Calculated properties

We ran r2SCAN+U on pyrochlore Lu$_2$V$_2$O$_7$ [Fd$\bar{3}$m] and found that its compression modulus is 219 GPa.
We ran DFT (r2SCAN) on Hf3AsN3 [C2/m] and found that its compression modulus is 163 GPa.
We ran r2SCAN+rVV10 on Tl4In3AlS8 [Cc] and found that its compression modulus is 35 GPa.
We ran r2SCAN+rVV10 on CsNbWN4 [R-3m] and found that its compression modulus is 49 GPa.
When Sr$_5$Ti$_2$O$_9$ [I4/mmm] is calculated with r2SCAN+U, the compression modulus is 131 GPa.
We ran DFT (r2SCAN) on CaHf$_3$N$_4$ [R$\bar{3}$m] and found that its compression modulus is 225 GPa.
We ran DFT (r2SCAN) on Zn$_4$PtO$_5$ [P4$_2$/mmc] and found that its compression modulus is 160 GPa.
We ran DFT (r2SCAN) on Ra$_2$ZnTeO$_6$ [R$\bar{3}$m] and found that its compression modulus is 112 GPa.
We ran r2SCAN+rVV10 on Cs$_2$AgTaTe$_4$ [Fddd] and found that its compression modulus is 16 GPa.
We ran r2SCAN+rVV10 on NaSnN [P6$_3$mc] and found that its compression modulus is 62 GPa.
We ran r2SCAN+rVV10 on BeNiF$_6$ [R$\bar{3}$] and found that its compression modulus is 86 GPa.
We ran DFT (r2SCAN) on ScTaC [F$\bar{4}$3m] and found that its compression modulus is 140 GPa.
When Mg$_2$HfTi$_2$CN$_4$ [R3m] is calculated with DFT (r2SCAN), the compression modulus is 215 GPa.
We ran DFT (r2SCAN) on Ti16Ru15Sb [Fm-3m] and found that its compression modulus is 221 GPa.
We ran DFT (r2SCAN) on ordered Ta$_{1.5}$Nb$_{0.5}$Si [Cmmm] and found that its compression modulus is 222 GPa.
When Zr$_3$Hg$_2$C$_2$ [R$\bar{3}$m] is calculated with DFT (r2SCAN), the compression modulus is 127 GPa.
When scheelite HfGeO$_4$ is calculated with r2SCAN+rVV10, the compression modulus is 244 GPa. Experimentally, it has a bulk modulus of 242 GPa (high-pressure angle-dispersive powder X-ray diffraction).
When GdAg$_{24}$InAl$_6$F$_{48}$ [P1] is calculated with DFT (r2SCAN), the compression modulus is 56 GPa.
We ran r2SCAN+rVV10 on Mg$_{14}$SnSe$_{16}$ [I4/mmm] and found that its compression modulus is 62 GPa.
We ran DFT (r2SCAN) on Ti18Al5Sn7N9 [P1] and found that its compression modulus is 150 GPa.
When VW$_5$Sn [I4/mmm] is calculated with DFT (r2SCAN), the compression modulus is 206 GPa.
We ran DFT (r2SCAN) on Be$_{15}$Al$_4$O$_{21}$ [Cm] and found that its compression modulus is 213 GPa.
When Zr$_3$Pd$_2$InN [Fd$\bar{3}$m] is calculated with DFT-PBEsol, the compression modulus is 167 GPa.
When Ti$_3$Ge$_3$Sb$_2$As [P4/nmm] is calculated with DFT (r2SCAN), the compression modulus is 113 GPa.